{"compound": "double perovskite lanthanum magnesium titanate", "method": "PBE+D3", "volume [Å³ per atom]": 12.2, "expt.": "volume = 12.10 Å³/atom (diffraction)"}
{"compound": "Cs2AgInCl6 double perovskite", "space_group": "Fm-3m", "method": "AM05", "volume [Å³ per atom]": 29.0, "expt.": "volume = 28.68 Å³/atom (213 K, diffraction)"}
{"compound": "hexagonal Hf5Sn3", "space_group": "P6_3/mcm, hexagonal", "method": "HSE06", "volume [Å³ per atom]": 21.7, "expt.": "volume = 21.79 Å³/atom (diffraction)"}
{"compound": "tetragonal neodymium tetraboride", "space_group": "P4/mbm, tetragonal", "method": "MACE-MPA-0 (a learned potential that was trained on PBE), at its own relaxed structure and not DFT's", "volume [Å³ per atom]": 10.8, "expt.": "volume = 10.56 Å³/atom (diffraction)"}